compound; symmetry; case; theory; remark; result; lab value
monoclinic Ga₂InN₃; Cm; -; PET-OMAD-S (machine-learned potential); -; volume 12.7 Å³/atom; -
trigonal Sn₂CGe; P3m1; (112̄0) surface, thickness t = 3.9 Å; PBEsol; doubtful: the gap is so narrow that the bands may be crossed or inverted; theoretical smallest direct gap 0.018 eV; -
Fe2Ni; I4/mmm; under -2% of biaxial strain in the (001) plane; PBE; -; "lattice constant a 2.439 Å; lattice constant c 11.30 Å"; -
monoclinic NbLuS₆; Pm; -; PBE+D3(BJ); -; mean spacing of the layers 8.947 Å; -
α-GeSe; -; two-dimensional (2D) nanosheet, 1-layer; revPBE; -; ionization energy 4.36 eV; GeSe (orthorhombic layered, Pnma): ionisation energy 5.48 eV (XPS)
orthorhombic Pt₅PdFeMn; Amm2; -; PBE; -; volume 15.0 Å³/atom; -
hexagonal TiSiC₂; P6₃mc; -; optB88-vdW; doubtful: it includes the strain energy of another functional's geometry; formation energy -0.20 eV/atom; -
monoclinic W₂TaSi₆; C2/m; (100) surface, thickness t = 15.8 Å; PBEsol; -; density of states within about 0.2 eV of the Fermi level 0.432 states/eV per atom; -